DFT results

| formula | symmetry | case | theory | remark | calculated Eg (direct) [eV] | experimental value |
|---|---|---|---|---|---|---|
| MgO | Fm-3m | +1.5% shear strain between [001] and [110] | HSE06@PBE | - | 6.410 | unstrained MgO (magnesia, Fm-3m): band gap 7.8 eV |
| GaBP2 | R3m, No. 160 | - | optB88-vdW | - | 1.254 | - |
| Sc2GaN3 | I4/mmm | - | PBE0 | - | 2.329 | - |
| RbLaS2 | R-3m, No. 166 | fixed KLaS2 cell | HSE | - | 3.483 | - |
| CaMg2As2 | P-3m1, No. 164 | - | HSE06@PBE | - | 2.406 | - |
| InGaN2 | R3m, No. 160 | - | PBE+D3(BJ) | - | 0.245 | In0.5Ga0.5N (alloy, wurtzite, P63mc): band gap 1.75 eV (film, 295 K, optical absorption) |
| Cd2SSe | P-4m2, No. 115 | (001) plane strained biaxially by -0.8% | HSE06@PBE | - | 1.619 | - |
| sphalerite (zinc sulphide) | - | -2.4% [111] uniaxial strain | GGA-PBEsol | - | 2.015 | ZnS (sphalerite, F-43m): band gap 3.8 eV (p-type) |
| epsilon-iron monosilicide | - | 12 GPa | GW (G0W0 from PBE) | doubtful | 0.183 | FeSi (cubic FeSi (B20), P213) at ambient pressure: smallest direct gap 0.07 eV (single crystal, 7 K, spectroscopic ellipsometry) |
| alpha-LiAlO2 | R-3m | - | GW (G0W0 from PBE) | - | 9.331 | - |
| half-Heusler ZrCoSb | - | fixed ZrCoBi cell | GGA-PBEsol | - | 1.695 | - |
| wurtzite CdSe | P63mc | - | GGA-PBEsol | - | 0.502 | band gap 1.75 eV (wurtzite, 298 K) |